First-principles data

Compound & Symmetry & Theory & Cell volume per atom [A^3/atom] & experiment \\
\hline
AuCa$_2$Pt & P2$_1$/m & r2SCAN & 24 & - \\
NaO$_2$Tl & I4$_1$/amd & HSE06 & 13 & - \\
Gd2Pd2In & P4/mbm & PBEsol & 22 & - \\
Al$_2$As$_2$GaSb & Imm2 & r2SCAN & 25 & - \\
BaLa$_3$ & R$\bar{3}$m & r2SCAN & 41 & - \\
HgZnCd3STe4 & P1 & PET-OMat-S+D3(BJ) (machine-learned potential) & 31 & - \\
Ba$_2$NbO$_6$Sn & Fm$\bar{3}$m & r2SCAN & 15 & - \\
Cs2AcYTe4 & Imm2 & PBEsol & 41 & - \\
BaGa$_2$Ni & R$\bar{3}$m & r2SCAN & 23 & - \\
ordered Cd$_{0.2}$Hg$_{0.6}$Zn$_{0.2}$Te & R3m & Stillinger-Weber (force field) & 33 & - \\
AsAuSe & Pca2$_1$ & HSE06+D3 & 23 & - \\
As$_3$BaCu$_3$Sr$_2$ & R32 & MS-B86bl & 24 & - \\
MnP-type SV & - & PET-OMat-S (machine-learned potential) & 14 & volume 14.11 Å³/atom (diffraction) \\
Mg$_6$SSe$_4$Te & C2/m & PET-OMat-S (machine-learned potential) & 21 & - \\
NbPdTa & P4/nmm & r2SCAN+SOC & 17 & - \\
In$_2$IrO$_6$ & Pnnm & MACE-MPA-0 (machine-learned potential) & 14 & - \\